Simulation summary

Formula	Symmetry	Case	Theory	Result	observed
full-Heusler ScAu2Al	-	-	DFT-LDA	cell volume per atom 17 Å^3/atom	-
AlH3	R-3c	at 4.5 GPa	GGA-PBE	cell volume per atom 8 Å^3/atom	AlH3 (Pnnm) at ambient pressure: volume 9.52 Å³/atom (293 K, diffraction)
hexagonal CaCuN	P6_3/mmc	-	PET-MAD-S 1.6 (machine-learned potential)	lowest ω_opt(Γ) (< 0 if imaginary) 120.0 cm^-1	-
cubic calcium fluoride	Fm-3m	+3% biaxial strain in the (001) plane	GGA-PBEsol	ρ 3.110 g/cm^3; mean distance to the closest neighbouring atom 2.385 angstrom; shortest center-to-vertex distance in the Ca coordination polyhedron 2.385 angstrom; maximum distance from Ca to its first-shell neighbors 2.385 angstrom; strain perpendicular to the (001) plane -1.558 %	unstrained CaF2 (CaF2 type, Fm-3m): density 3.18 g/cm³
wurtzite aluminum nitride	-	+3% biaxial strain in the (0001) plane	LDA (VWN)	reciprocal of the direction-averaged inverse hole effective mass 0.647 m_e	-
YLuNi2Sb2	P-4m2	-	DFT-LDA	cell volume per atom 19 Å^3/atom	-
InAl2N3	I-4m2	-	PET-OMat-S (machine-learned potential)	lattice thermal conductivity at 300 K, averaged over x, y and z 83.32 W m-1 K-1; lattice contribution to the thermal conductivity normal to the c axis at 300 K 101.6 W m-1 K-1; orientation-averaged phonon thermal conductivity at 300 K for isotopically pure material 83.81 W m-1 K-1	-
tetragonal RuNiSi2	P4/mmm	-	PET-OMat-S (machine-learned potential)	cell volume per atom 12 Å^3/atom	-
alpha-titanium	P6_3/mmc	-	GGA-PBEsol	ρab (phonon-limited, 300 K) 50.23 uOhm cm; phonon-limited resistivity along the c axis at 300 K 48.28 uOhm cm; e-ph coupling constant 0.610; electron mean free path λ (300 K) 2.630 nm	resistivity 45.35 μΩ cm (α, hexagonal close-packed, single crystal, in the basal plane, 298 K), resistivity 48 μΩ cm (single crystal, along c, 273 K), electron–phonon coupling constant 0.38 (empirical, from tunnelling, Tc and specific heat)
C15 HfZn2	Fd-3m	+0.8% biaxial strain in the (001) plane	GGA-PBEsol	ρ 10.76 g/cm^3; mean distance to the closest neighbouring atom 2.702 angstrom; shortest center-to-vertex distance in the Zn coordination polyhedron 2.559 angstrom; maximum distance from Zn to its first-shell neighbors 2.577 angstrom; strain perpendicular to the (001) plane -0.620 %	-
α-boron	-	-	DFT-LDA	computed E_gap 1.4 eV	B (phase not stated): band gap 1.6 eV
tetragonal InBN2	P-4m2	-	MS2	computed lowest direct band-gap energy E_dir 0.945 eV	-
trigonal ordered In0.25Al0.75N	P3m1	-	r²SCAN	computed E_gap 1.8 eV	-
tetragonal TiAgMoAl5	P4/mmm	-	GGA-PBEsol	vt (polycrystal) 3.841 km/s; ΘD (elastic) 510.7 K	-
trigonal AlBP2	P3m1	-3% uniaxial strain along [1-100]	r²SCAN	cell volume per atom 16 Å^3/atom	-
LiI	Cmcm	-	GGA-PBEsol	lowest ω_opt(Γ) (< 0 if imaginary) 43.43 cm^-1	-